Simulation summary

W2IrCu [Pmm2] by DFT-PBE -> calculated E_g 0.00 eV
ordered InSb0.25As0.75 [P-43m, #215] by DFT (LDA) (remark: doubtful: it includes the strain energy of another functional's geometry) -> formation energy referenced to the F-43m phases of InAs and InSb 16.97 meV per atom
CaMg2Sb2 [P-3m1, #164], at p = 3 GPa by HSE06@PBE -> calculated E_g 1.20 eV
Ta3AlC [Pm-3m] by rev-vdW-DF2 -> mean atomic volume 15.6 Å³ per atom
epsilon-ZrH2 [I4/mmm], -3.6% uniaxial strain along [100], other dimensions held by DFT-PBEsol -> electronic density of states near the Fermi level (within about 0.2 eV) 0.212 states/eV per atom, mean Fermi speed 4.276 10⁵ m/s, intraband plasma frequency ω_p (isotropic average) 3.763 eV, ⟨ρλ⟩ (orientational average) 18.34 10⁻¹⁶ Ω m², strain energy per atom 9.396 meV per atom, σ_uniaxial (tensile > 0) -9.242 GPa
O2Rb [I4/mmm, #139] by DFT-PBEsol -> mean atomic volume 18.8 Å³ per atom [experiment: volume 21.23 Å³/atom (diffraction)]
Al3S2 [R32, #155] by SevenNet-l3i5 (machine-learned potential) -> formation enthalpy -0.08 eV/atom
WMo5Pt2 [P-4m2] by PET-OMat-S (machine-learned potential) (remark: without LO-TO splitting) -> highest phonon wavenumber at q = 0 (without LO–TO splitting) 252 1/cm